First-principles data

AgCo₂ (P3̄m1) was studied in PBE, where its volume equals 13.3 Å³/atom. GaN (P63/mmc) was studied in HSE06+SOC, where its computed smallest direct gap equals 2.675 eV. When GaN (P63mc) is measured, the band gap is 3.39 eV (bulk). In₂AlGaS₆ (R3) was studied in MACE-MPA-0 (machine-learned potential), where its bulk modulus equals 80 GPa. CdMg3S2Se2 (P3m1) (at 8 GPa) was studied in r2SCAN, where its shear modulus (Hill average) equals 11.75 GPa, its Young's modulus (Hill average) equals 33.71 GPa, its elastic constant C11 equals 102.8 GPa, its elastic constant C12 equals 80.81 GPa and its elastic constant C13 equals 71.14 GPa. Within PBEsol, Cd₅Sn (R32) (biaxial ε∥ = +2%, (0001) plane) (remark: doubtful) is found to have an energy relative to the unstrained cell of 2.611 meV/atom. Within LAK, Ru₉Rh (P6̄m2) (biaxial ε∥ = -1%, (0001) plane) is found to have a density of states within about 0.2 eV of the Fermi level of 0.808 states/eV per atom. Within LDA, Cu₃Zn (R3̄m) is found to have a density of states within about 0.2 eV of the Fermi level of 0.272 states/eV per atom and a mean Fermi velocity of 10.52 10⁵ m/s. Within PET-OMAD-S (machine-learned potential), HfGeSi₄N₈ (R3m) is found to have a volume of 9.4 Å³/atom. Within PBE, BaAlSiH (P3m1) (biaxial ε∥ = -0.5%, (0001) plane) (remark: without LO-TO splitting) is found to have a highest zone-center phonon of 1241 cm-1. B2 AlRu (Pm-3m) was studied in SevenNet-l3i5 (machine-learned potential), where its shear modulus (Hill average) equals 64.58 GPa, its Young's modulus (Hill average) equals 175.6 GPa, its elastic constant C11 equals 329.3 GPa, its elastic constant C12 equals 147.6 GPa, its elastic constant C44 equals 51.26 GPa and its Poisson's ratio (Hill average) equals 0.359. Measurements on it find a shear modulus of 106 GPa (polycrystal, experimental column of Table 8), a Young's modulus of 267 GPa (B2) and a Poisson's ratio of 0.28 (polycrystal, experimental column of Table 8). CdHgZn₂S₄ (P3m1) (biaxial ε∥ = -2%, (0001) plane) was studied in PBE, where its electron effective mass equals 0.11 m_e. GdPd₄As₆ (C2/c) was studied in PBE+U, where its largest spin moment on one atom equals 6.920 μB. Within SevenNet-l3i5+D3(BJ) (machine-learned potential), AlScTa₂O₈ (P2) is found to have a formation energy of -3.08 eV/atom. Within LDA, Pt₃Ni₄ (Cm) (ferromagnetic configuration) (remark: doubtful: it includes the strain energy of another functional's geometry) is found to have a formation energy of 0.00 eV/atom. Zn₂InAlO₅ (P6₃/mmc) ((0001) biaxial strain, ε∥ = +2%, ε⊥ = 0) was studied in HSE06@PBE, where its computed band gap equals 3.21 eV. MoSb (P6₃/mmc) was studied in MACE-MPA-0 (machine-learned potential), where its volume equals 21.6 Å³/atom.